Calculated properties

compound & symmetry & method & result & experiment \\
\hline
spinel CdGa2O4 & Fd-3m & DFT-HSE06 & calculated band gap 3.41 eV & band gap 3.5 eV (powder, diffuse reflectance) \\
tetragonal Bi1 I8 O8 Pr7 & P4mm, No. 99 & the study of doping limits (r²SCAN+rVV10, against HSE06's band edges) & n-type doping limit below the conduction-band bottom 1.13 eV & - \\